Calculated properties

We ran r2SCAN meta-GGA on NbMoAl10 in R-3 (-2% uniaxial strain along [0001]) and found that its calculated band gap is 0.0 eV.
We ran DFT (PBEsol) on Ge6Si5Sn in Cm and found that its calculated band gap is 0.2 eV.
When ZnSnS2 (zinc tin sulfide) in P-6m2 is calculated with B3LYP, the calculated band gap is 1.4 eV.
We ran GW (G₀W₀@PBE) on PbF2 in Fm-3m (+4.5% shear strain between [110] and [001]) and found that its calculated band gap is 6.2 eV. As measured, unstrained PbF2 (cubic, Fm-3m) has a band gap of 5.0 eV.
We ran HSE06@PBE on thallium tetrafluoroaluminate in P4/mmm (uniaxially strained by +1.5% along [001]) and found that its calculated band gap is 5.4 eV.
We ran r2SCAN meta-GGA on Ti2Nb3N5 in C2/m (-1% uniaxial strain along [100]) and found that its calculated band gap is 0.0 eV.
We ran DFT (PBEsol) on 24R-carborundum and found that its calculated band gap is 1.6 eV. In experiments on SiC (R3m), the band gap is 2.73 eV (24R, indirect, exciton energy gap (exciton binding energy not added), low temperature, optical absorption and luminescence).
We ran r2SCAN meta-GGA on HgPbO3 (mercury lead oxide) in R32 (ε_biax = +1% in the (0001) plane) and found that its calculated band gap is 0.0 eV.
When TaNb3Se8 (tantalum niobium selenide) in Cmmm is calculated with DFT (PBE), the calculated band gap is 0.0 eV.
When AsNb2O10Ta in Pm (-3% strain along [010], no Poisson relaxation) is calculated with HSE06 hybrid DFT, the calculated band gap is 2.0 eV.
We ran r2SCAN+rVV10 on BiSbSeTe2 in Cm and found that its calculated band gap is 0.2 eV.
When lithium bromide in I4/mmm (at the lattice parameters of LiCl) is calculated with DFT-LDA, the calculated band gap is 4.6 eV. In experiments on unstrained LiBr (Fm-3m), the band gap is 7.6 eV.
We ran GW (G₀W₀@PBE) on galena (PbS) in Fm-3m (at 1.5 GPa) and found that its calculated band gap is 0.6 eV. Measurements on PbS (NaCl type, Fm-3m) at ambient pressure find a band gap of 0.42 eV.
We ran optB88-vdW on Mo4S5Se3 in P3m1 (ε_biax = -2.4% in the (0001) plane) and found that its calculated band gap is 0.4 eV.
When Ir2PtNiSi4 in Pm (+3% uniaxial strain along [001]) is calculated with DFT (PBE), the calculated band gap is 0.0 eV.
When ScInN2 in P4/mmm is calculated with HSE06 hybrid DFT, the calculated band gap is 1.1 eV.